First-principles data

We ran PBEsol+D3(BJ) on NaLiS2 (P-3m1) and found that its hole effective mass (harmonic mean over directions) is 1.340 m_0 and its configurational energy (P63/mmc ordering taken as zero) is 26.77 meV per atom.
When MgGeN2 (P3m1) (-1.5% uniaxial strain along [0001]) is calculated with r2SCAN, the frequency of the lowest Γ-point optical mode (negative values denote imaginary frequencies) is 168.6 cm-1.
We ran GLLB-SC on TaNbO5 (P2/m, monoclinic) (+1.2% equibiaxial strain in (001)) (remark: doubtful) and found that its hole effective mass (harmonic mean over directions) is 5.565 m_0.
We ran PBE on KScHf2O6 (I-42m, tetragonal) and found that its cell volume per atom is 12.7 Å³ per atom.
We ran r2SCAN on Rb2SnBr3I3 (Fmm2, orthorhombic) (remark: doubtful) and found that its hole effective mass (harmonic mean over directions) is 0.866 m_0.
We ran PBEsol on TaNbCN (P4/mmm, tetragonal) (+2.4% biaxial strain in (100), no Poisson relaxation) and found that its mean density of states in a window of roughly ±0.2 eV centred on EF is 0.410 states/eV per atom, its mean Fermi speed is 8.222 10⁵ m/s, its E_strained − E_unstrained is 28.11 meV per atom and its average in-plane stress (tensile positive) is 17.02 GPa.
When a free-standing 2D crystal of VAsBr is calculated with LDA, the mean density of states in a window of roughly ±0.2 eV centred on EF is 0.971 states/eV per atom, the electron spin polarization in an energy window around EF is 89.98 % and the maximum atom-resolved spin moment is 0.864 Bohr magnetons.
When HfSeTe (P3m1) is calculated with rev-vdW-DF2, the mean density of states in a window of roughly ±0.2 eV centred on EF is 0.147 states/eV per atom.
When ordered VGe0.25Sn0.75 (P2/m, monoclinic) is calculated with MS2 (remark: doubtful), the mean density of states in a window of roughly ±0.2 eV centred on EF is 0.832 states/eV per atom, the electron spin polarization in an energy window around EF is 1.32 % and the maximum atom-resolved spin moment is 1.207 Bohr magnetons.
We ran MACE-MPA-0 (machine-learned potential) on anti-Ruddlesden–Popper Ca4As2O (I4/mmm, tetragonal) (uniaxial [001] strain of +1%) (remark: without LO-TO splitting) and found that its highest optical phonon frequency at Γ is 403 cm-1.
We ran r2SCAN on Ge (germanium) and found that its Hill shear modulus is 54.93 GPa, its VRH-averaged elastic modulus E is 131.9 GPa, its elastic stiffness coefficient c11 is 127.6 GPa, its elastic stiffness coefficient c12 is 46.18 GPa and its elastic stiffness coefficient c44 is 67.13 GPa. In the lab, Ge (Fd-3m) shows a shear modulus of 52 GPa (300 K, sqrt(C44(C11-C12)/2) from single-crystal constants), a Young's modulus of 130 GPa, a C11 of 129 GPa (diamond), a C12 of 48 GPa (diamond) and a C44 of 67.1 GPa (diamond structure).
We ran vdW-DF-cx on GaAlB2N4 (Amm2) (+2% uniaxial strain along [100]) and found that its cell volume per atom is 8.5 Å³ per atom.
We ran PBEsol on LaMnZn2 (P4/mmm, tetragonal) (-2.25% equibiaxial strain in (001)) and found that its magnetization M is 0.82 μ_B/atom.
We ran PBE on Ca2HfGeO6 (P4/mmm, tetragonal) and found that its calculated smallest valence-to-conduction band gap at the same k-point is 2.774 eV.
When Fe3Co3Pt2 (Pmmm, orthorhombic) is calculated with PBEsol, the longest Pt–neighbour distance in the first coordination sphere is 2.600 Å.
When ordered Ge0.5Si0.5O2 (Cmmm, orthorhombic) (uniaxial [001] strain of +1.2%) is calculated with PET-OMAD-S+D3(BJ) (machine-learned potential), the cell volume per atom is 8.5 Å³ per atom.
When ScInGaN3 (P3m1, trigonal) (uniaxial [1-100] strain of +1.5%) is calculated with PET-MAD-S 1.6 (machine-learned potential), the cell volume per atom is 13.9 Å³ per atom.
When Mn4Hg3Pd (Im-3m, cubic) is calculated with WC, the magnetization M is 0.00 μ_B/atom.
When Ca2AuN (Fm-3m, cubic) (under 5 GPa pressure) is calculated with WC, the calculated VBM–CBM gap is 0.23 eV.
When ordered MoS0.25Se1.5Te0.25 (Pm, monoclinic) is calculated with LDA, the cell volume per atom is 19.8 Å³ per atom.
We ran MACE-MPA-0 (machine-learned potential) on ordered InP0.25As0.5Sb0.25 (Cm, monoclinic) (-2.25% biaxial strain in (001), no Poisson relaxation) and found that its E_strained − E_unstrained is 11.54 meV per atom and its average in-plane stress (tensile positive) is -2.845 GPa.
When GdCuSb (P6_3/mmc, hexagonal) is calculated with PBE, the cell volume per atom is 22.7 Å³ per atom.
We ran r2SCAN on Li6NBr3 (I4/m, tetragonal) and found that its cell volume per atom is 17.7 Å³ per atom. In experiments on Li6NBr3 (Fm-3m), the volume is 17.59 Å³/atom (diffraction).
When NiAsS3 (C2/m) is calculated with rev-vdW-DF2, the ρ is 4.179 g/cm³, the mean nearest-neighbour distance is 2.294 Å, the unit cell dimension a is 6.419 Å, the unit-cell edge length b is 10.21 Å, the c lattice constant is 5.950 Å and the β (conventional cell) is 110.4 degrees.